Computed values

Mg2GeO4 in P-3m1, neutral Mg vacancy (site 2 of 2), 28-atom cell, from the pure elements / DFT-PBEsol (remark: doubtful: it includes the strain energy of another functional's geometry) / formation energy 10.18 eV
HgCd$_2$Te$_3$(100) in #119, t$_{film}$ = 7.1 Å / HSE06@PBE / ionization energy 5.59 eV
Ga$_3$AsP$_2$(100) in #36, t$_{film}$ = 11.6 Å / DFT-PBEsol / mean nearest-neighbor separation 2.343 Å / vertical distance between the film's topmost and bottommost nuclei 10.08 Å / minimum nearest-neighbour distance 2.293 Å
AlGaTlP$_3$(010) in #44, t$_{film}$ = 8.0 Å / HSE06@PBE / conduction band minimum below the vacuum level 3.78 eV
ε-iron monosilicide(001) in #198, t$_{film}$ = 8.9 Å / DFT-PBEsol (remark: doubtful: it includes the strain energy of another functional's geometry) / E$_{surf}$ 2.71 J/m2
WNbTaSe$_5$S in #8 / DFT (LDA) (remark: doubtful: it includes the strain energy of another functional's geometry) / mixing energy relative to TaNbWS$_6$ and TaNbWSe$_6$ in the Cm structure -4.580 meV/atom
AuBe in P213 / DFT-PBEsol / a-axis length 4.657 Å; vs experiment: a = 4.659 Å (B20 (FeSi type), 300 K, powder X-ray diffraction)
Ga5As2Sb3, (100) film, about 8 Å thick ({110} on the underlying cubic axes), with N for the outermost As / r2SCAN+rVV10 / conduction band minimum below the vacuum level 3.95 eV
Al$_2$GaInSb$_4$(010) in #8, t$_{film}$ = 8.8 Å / DFT-r2SCAN / mean nearest-neighbor separation 2.677 Å / vertical distance between the film's topmost and bottommost nuclei 7.475 Å / minimum nearest-neighbour distance 2.632 Å
Cd$_4$Se$_3$S in #215 / DFT-r2SCAN / VRH shear modulus G 15.86 GPa / Hill-averaged Young's modulus 43.32 GPa / mixing energy relative to CdSe and CdS in the F$\bar{4}$3m structure 4.060 meV/atom / ν$_{VRH}$ 0.366 / aggregate compressional wave velocity V$_P$ 3.755 km s⁻¹ / S-wave velocity of the polycrystalline material 1.728 km s⁻¹
cubic KBH4 in F-43m, (001) surface, 10.0 Å film / PBEsol+D3(BJ) / conduction band minimum below the vacuum level 0.78 eV
W$_3$Ta$_2$CN$_4$ in #187 / DFT-PBEsol / a-axis length 2.904 Å / lattice constant c 14.30 Å
SbSeI (antimony selenoiodide) in #62 / PBE+D3(BJ) / a-axis length 8.619 Å / lattice parameter b 4.110 Å / lattice constant c 10.41 Å / mass per unit volume 5.903 g/cm³ / mean nearest-neighbor separation 2.819 Å / Se–neighbour distance averaged over the 3 closest atoms 2.751 Å; vs experiment: a = 8.708, b = 4.131, c = 10.422 Å (on the paper's own axes), density 5.88 g/cm³ (298 K, X-ray)
Nb$_5$TaP$_6$ in #44 / DFT-PBE / average volume per atom 16.0 Å³/atom
SnInAg$_6$ in #123 / DFT-PBE (remark: doubtful) / D(E) averaged from about 0.4 eV below to about 0.4 eV above E$_F$ 0.285 states/eV per atom
CdHgSTe in Pmm2, Au substituting for Cd, under +2% of biaxial strain in the (001) plane ({001} on the underlying tetragonal axes), 12.5% Au / DFT-PBEsol (remark: doubtful: the moment doesn't fit the electron count, so bands are partly filled on this k-mesh) / calculated electronic gap between occupied and empty levels 0.000 eV
β-silicon nitride(0001), t$_{film}$ = 4.4 Å / vdW-DF-cx (remark: doubtful: it includes the strain energy of another functional's geometry) / E$_{surf}$ 3.27 J/m2; vs experiment: Si3N4 (phase not stated): mean surface energy 1.8 J/m² (clean powder surface)
Be$_4$SeS$_3$ in #215 / PET-OMat-S (machine-learned potential) / average volume per atom 15.2 Å³/atom
NbWS4 in P-6m2, neutral W vacancy, 24-atom cell / PBE+D3(BJ) / mean outward displacement of first-shell atoms from the defect site 0.037 Å / max. displacement of host atoms 0.084 Å
rock-salt zirconium monocarbide(110), t$_{film}$ = 11.6 Å / PW91 (remark: doubtful: it includes the strain energy of another functional's geometry) / E$_{surf}$ 3.36 J/m2; vs experiment: ZrC (Fm-3m): mean surface energy 0.9 J/m²
hexagonal WO3 in P6/mmm, neutral W vacancy, 24-atom cell, W-rich / DFT-PBE / formation energy 16.10 eV
Sb$_2$SeTe$_2$ in #160, freestanding sheet, 2 layers thick / HSE06@PBE (remark: doubtful) / conduction band minimum below the vacuum level 4.72 eV
WSeTe in #164, freestanding sheet, 2 layers thick / PBE+rVV10L (remark: doubtful) / conduction band minimum below the vacuum level 4.53 eV
AlGaAs$_2$, thin film exposing the (11$\bar{2}$0) face, ≈10-Å-thick layer, film plane {110} in the underlying cubic frame, outermost As exchanged for Sb / r2SCAN+D3(BJ) / calculated VBM–CBM gap 0.65 eV